HSE06@PBE predicts that monoclinic ordered Mg0.2Zn0.8O (Cm) has a theoretical energy band gap of 2.90 eV. Experimentally, Mg0.2Zn0.8O (wurtzite, P63mc) has a band gap of 3.58 eV (film, 300 K, UV-Vis transmittance and reflectance).

HSE06@PBE predicts that hexagonal ordered Hg0.5Cd0.5S (10-10) (P6_3mc) (film 3.6 angstroms in thickness) has a theoretical energy band gap of 2.16 eV.

PBEsol gives monoclinic Sc2MgGeO6 (P2_1/c) a theoretical energy band gap of 4.41 eV.

PBEsol gives trigonal ordered Sc0.5Ga0.5N (P3m1) a theoretical energy band gap of 2.02 eV.